DFT results

W2MoSi6 in C222, +1.6% uniaxial strain along [100] by GGA-PBE → lattice parameter along the a axis 4.690 Å, cell length b 7.995 Å, c-axis lattice parameter 6.605 Å, mass per unit volume 8.475 g/cm3, mean NN distance 2.573 Å, shortest Si nearest-neighbour distance 2.567 Å
orthorhombic PbGe₇ in Pmm2 by MACE-MPA-0 (machine-learned potential) (remark: without LO-TO splitting) → highest phonon wavenumber at q = 0 (without LO–TO splitting) 259 1/cm
hexagonal MgMn₆Sn₆ in P6/mmm, AFM, alternating (0001) planes by r²SCAN → D(E) averaged from about 0.4 eV below to about 0.4 eV above EF 0.604 states/eV per atom, max. atomic spin moment ms 2.890 μ_B; vs experimental value: MgMn6Sn6 (P6/mmm): ordered moment = 2.32 μB (powder, for Mn, 2 K, neutron diffraction)
tetragonal ordered AlP₀.₈As₀.₂ in I4̄, biaxially strained by -1% in the (001) plane by GGA-PBEsol → theoretical bandgap 1.33 eV
rocksalt hafnium carbide by PW91 → D(E) averaged from about 0.2 eV below to about 0.2 eV above EF 0.140 states/eV per atom, directionally averaged bare plasma frequency 3.534 eV, ρ0λ averaged over transport directions 27.43 10⁻¹⁶ Ω m²
rhombohedral ordered In₀.₅Al₀.₅P₀.₂₅Sb₀.₇₅ in R3m by GGA-PBE → ΔEf -0.16 eV per atom
rhombohedral ordered GaP₀.₆As₀.₄ in R3m by SevenNet-l3i5 (machine-learned potential) → lowest zone-center optical phonon frequency (negative if imaginary) 45.33 1/cm
tetragonal Fe₂Ni₃ in I4/mmm by WC → D(E) averaged from about 0.2 eV below to about 0.2 eV above EF 0.741 states/eV per atom, spin polarisation of the electronic states near the Fermi level -48.31 %, max. atomic spin moment ms 2.636 μ_B
orthorhombic In₃P₂As in Imm2 by PET-OMat-S+D3(BJ) (machine-learned potential) → K0 61 GPa
trigonal WZrSSe₃ in P3m1 by GFN1-xTB (tight binding) (remark: doubtful: it relaxed to a cell whose proportions differ from the given one's by over 8%) → K0 51 GPa
tetragonal Co₃Pt₂Cu₃ in P4̄m2, ε_[001] = +1.5%, uniaxial by GGA-PBEsol → magnetic moment per atom 0.75 μB per atom
InSc2N3 in Immm, on the lattice of YSc2N3 by GGA-PBEsol → mean NN distance 2.259 Å, avg. NN distance at the In site (6 neighbors) 2.349 Å
orthorhombic W₂Al₂BC in Amm2 by GGA-PBEsol → D(E) averaged from about 0.2 eV below to about 0.2 eV above EF 0.332 states/eV per atom
ordered BiInSe₀.₅Te₂.₅, 2D sheet by GGA-PBEsol → theoretical bandgap 0.55 eV
hcp Cu in P63/mmc, +2.4% biaxial strain in the (11-20) plane, other dimensions held by GGA-PBEsol → lowest zone-center optical phonon frequency (negative if imaginary) 98.77 1/cm
cubic LiMg₂Pt in Fm3̄m, (001) biaxial strain, ε∥ = +1%, ε⊥ = 0 by PET-OMAD-S (machine-learned potential) (remark: without LO-TO splitting) → highest phonon wavenumber at q = 0 (without LO–TO splitting) 350 1/cm